Calculated properties

According to PBE+U, PdZnCr4O8 (F-43m) has a maximum local spin moment of 2.950 Bohr magnetons. At the DFT-PBEsol level, Ca3WO6 (R-3) (-2% biaxial strain in the (0001) plane) shows an average volume per atom of 13 Å³ per atom. In experiments on unstrained Ca3WO6 (P21/c), the volume is 12.91 Å³/atom (diffraction).